Computed values

Compound & Symmetry & Functional & V/N [Å3/atom] & experimental value \\
\hline
β-silicon nitride & - & MACE-MPA-0+D3(BJ) (machine-learned potential) & 10 & volume = 10.40 Å³/atom (295 K, diffraction) \\
NbMoSn2S5Se3 & Cm, #8 & rev-vdW-DF2 & 23 & - \\
Tl2ScAlF8 & I4/mmm & SevenNet-0 (machine-learned potential) & 17 & - \\
SnGe3O8 & C2 & r2SCAN & 15 & - \\
Y3ScAl2N6 & C2, #5 & PBE & 12 & - \\
AlInO3 & R3c, #161 & MACE-MPA-0 (machine-learned potential) & 11 & - \\
Ta3CN2 & Ama2 & PBE & 12 & - \\
AgBiOTe & P4/nmm & PBEsol & 21 & - \\